Compound & Symmetry & Method & Result & expt. \\
\hline
C49 TiSi2 & Cmcm & DFT-r2SCAN & signed spin polarisation of the current (majority +, minority −) 0.0 % & - \\
AsBrO & C2 & r2SCAN+rVV10 & atomic volume 23.5 Å³/atom & - \\
Zn2Ge2SbP3 & C2 & a calculation of effective masses (r2SCAN on HSE06's structure, without spin-orbit coupling) & smallest principal effective mass of holes 0.35 m₀; hole effective mass in the heaviest direction 0.40 m₀; separation ΔE between the top valence band and the next lower band at the hole band edge 0.06 eV; minimum interband spacing to the next-higher band over near-edge electron states 0.26 eV; minimum energy spacing between the highest and second-highest valence bands near the band edge 0.01 eV; larger of the average electron and hole effective masses in r2SCAN 0.37 m₀ & - \\
CoGe3La & I4mm & DFT-r2SCAN & r2SCAN electron-phonon resistivity at room temperature in the lowest-resistivity direction 23.75 μΩ cm; resistivity ratio of the least conductive to the most conductive direction at the r2SCAN level 1.17; phonon-limited electrical resistivity at 77 K from the Ziman formula 3.99 μΩ cm; r2SCAN relative temperature coefficient of the electron-phonon resistivity, d(ln ρ)/dT, at room temperature 0.364 % per K; electron transport lifetime τtr at room temperature (Drude model, r2SCAN) 15.2 fs; ħω_p (r²SCAN) 3.49 eV & - \\
CuS2Sc & Pnma & r2SCAN+rVV10 & calculated Eg^dir 1.60 eV & CuS2Sc (P3m1): smallest direct gap = 2.3 eV (optical absorption) \\
Au2BiTl & Amm2 & DFT-r2SCAN & total magnetic moment per atom 0.00 Bohr magnetons per atom & - \\
As2Ga2H3PSZn & Cmc21 & DFT-HSE06 & calculated Eg^dir 2.35 eV; mass density 3.77 g/cc & - \\
Mg2HgGa & Fm-3m & PBEsol, harmonic & minimum PBEsol ω_opt at Γ (< 0 if imaginary) 83 cm-1; PBEsol wavenumber of the highest mode at q = 0 with no LO-TO correction 197 cm-1; minimum phonon wavenumber over wave vectors that double the unit cell (DFT-PBEsol, negative when imaginary) -1 cm-1; highest phonon frequency calculated with PBEsol 229 cm-1 & - \\
Au2Se4SiSr & I222 & DFT-HSE06 & calculated Eg^dir 1.73 eV & - \\
CdI4Li2 & I-42m & r2SCAN+rVV10 & total magnetic moment per atom 0.00 Bohr magnetons per atom & - \\
PdSn2 & Cmce & r2SCAN, for the best-conducting or the mean polarisation & energy ħω_pl of the lowest plasma resonance (highest-conductivity or mean polarisation) 13.61 eV & - \\
CuKS & P21/m & DFT-HSE06 & calculated Eg^dir 3.11 eV; mass density 2.31 g/cc & - \\
cubic inverse perovskite Ba3NSn & - & DFT-r2SCAN & signed spin polarisation of the current (majority +, minority −) 0.0 %; smallest principal plasma frequency 2.86 eV; maximum plasma frequency over all directions 2.86 eV; ρλ figure of merit 18.9 10⁻¹⁶ Ω m²; ρ0λ along the optimal transport axis 18.9 10⁻¹⁶ Ω m²; ρ × λ (worst-case axis) 18.9 10⁻¹⁶ Ω m² & - \\
AgAlCl4 & I-4 & DFT-HSE06 & calculated Eg^dir 5.33 eV & - \\
BeCO3 & Cc & r2SCAN, static, by perturbation theory & static powder d_eff 1.58 pm/V; largest zero-frequency second-harmonic coefficient d for co-polarized fields 2.39 pm/V & - \\
PbFCl-type BaFI & - & GW (G0W0 from r2SCAN) & calculated electronic band gap 6.45 eV & - \\